Computed values

- Ge₃Se₂O₄ (No. 5): PBE electron effective mass m* 0.32 mₑ
- cubic BaFeO₃ (No. 221): PET-OMat-S (machine-learned potential) incompressibility 118 GPa; vs experiment: bulk modulus = 120 GPa (powder X-ray diffraction in a diamond-anvil cell to 50 GPa)
- Ga2S2Te (I41md): PBEsol (remark: doubtful) hole effective mass (harmonic mean over directions) 0.489 mₑ
- ZrTa2C3 (P-3m1): r2SCAN (remark: doubtful: it includes the strain energy of another functional's geometry) formation energy per atom -0.87 eV atom⁻¹
- Hf2Mo3N5 (R-3m): PET-OMAD-S (machine-learned potential) (remark: without LO-TO splitting) ω_max(Γ) 549 1/cm
- CoPt₂Cu₂ intermetallic (No. 160): PET-OMat-S (machine-learned potential) lowest zone-center optical phonon frequency (negative if imaginary) 43.63 1/cm
- CdGeO₃ (No. 167), +2% biaxial strain in the (0001) plane: PBEsol length of lattice vector a 5.385 Å, lattice parameter c 12.76 Å, D_calc 7.247 g/cm³, mean nearest-neighbour distance 1.997 Å, smallest first-neighbour distance of oxygen 1.942 Å, longest O bond length in the first coordination shell 1.942 Å; vs experiment: unstrained CdGeO3 (diopside type, C2/c): density = 5.7 g/cm³ (direct density measurement)
- SnWO5 (Pmn21), -4.5% biaxial strain in the (010) plane: PBE0@PBE computed band gap 3.56 eV
- ScAlO3 (R32): MACE-MPA-0+D3(BJ) (machine-learned potential) (remark: without LO-TO splitting) ω_max(Γ) 673 1/cm
- TaNbC₂ (tantalum niobium carbide) (No. 174): LDA cell volume per atom 11.8 Å³ per atom
- HgIn₂Te₄ (mercury indium telluride) (No. 82): PBE cell volume per atom 37.6 Å³ per atom; vs experiment: volume = 33.81 Å³/atom (diffraction)
- Li₂HfWO₆ (lithium hafnium tungsten oxide) (No. 146), +3.6% uniaxial strain along [0001]: HSE06@PBE computed band gap 4.77 eV
- rock-salt CuO, on the lattice of NiO: PBE Fermi-surface average of vF 4.615 10⁵ m/s, G_Hill 39.81 GPa, C44 48.24 GPa, transverse wave speed cT in a polycrystalline solid 2.374 km s⁻¹, elastic-constant Debye temperature TD 380.2 K; vs experiment: unstrained CuO (C2/c): shear modulus = 47 GPa (polycrystal, measured elastic data extrapolated to full density), Debye temperature = 390 K (calorimetric, low-temperature heat capacity)
- VSnO₄ (vanadium tin oxide) (No. 65), +3.6% shear strain between [100] and [001]: PBEsol D(E) averaged from about 0.2 eV below to about 0.2 eV above EF 0.320 states/eV per atom, spin polarisation in the vicinity of the Fermi level 100 %, largest single-site spin moment (m_max) 1.001 Bohr magnetons, E_strain 6.122 meV/atom, τ_shear 4.946 GPa
- CuAlNCl (R3m): vdW-DF-cx (remark: doubtful) Fermi-surface average of vF 2.460 10⁵ m/s
- Ag₃Au₅ intermetallic (No. 139), +1% biaxial strain in the (110) plane: SevenNet-l3i5 (machine-learned potential) cell volume per atom 18.1 Å³ per atom
- orthorhombic Cu₂GeSe₃ (No. 44): PET-OMat-S (machine-learned potential) cell volume per atom 22.3 Å³ per atom; vs experiment: Cu2GeSe3 (Cc): volume = 21.48 Å³/atom (293 K, diffraction)
- CsZnVF₆ (cesium zinc vanadium fluoride) (No. 74): PBE+U largest single-site spin moment (m_max) 1.900 Bohr magnetons
- Sr₅Sb₃O₁₂ (No. 2): PBE formation energy per atom -2.23 eV atom⁻¹
- Fe₂CoPt intermetallic (No. 47): LDA D(E) averaged from about 0.2 eV below to about 0.2 eV above EF 1.247 states/eV per atom, Fermi-surface average of vF 2.651 10⁵ m/s, spin polarisation in the vicinity of the Fermi level -28.50 %, largest single-site spin moment (m_max) 2.502 Bohr magnetons
- Cu2PbO2 (C2/c), +3.38% shear strain between [001] and [010]: r2SCAN computed direct gap Eg,dir 1.018 eV; vs experiment: unstrained Cu2PbO2 (C2/c): band gap = 1.7 eV (powder, optical measurement)
- InGa₂BN₄ (No. 6): LAK computed direct gap Eg,dir 1.867 eV
- Li₂PtOsO₆ (lithium platinum osmium oxide) (No. 148), -3% biaxial strain in the (0001) plane: PBE (remark: doubtful) E_strain 13.68 meV/atom
- Na2LiF3 (P-3m1), -1% biaxial strain in the (0001) plane: PBE strain perpendicular to the (0001) plane 0.578 %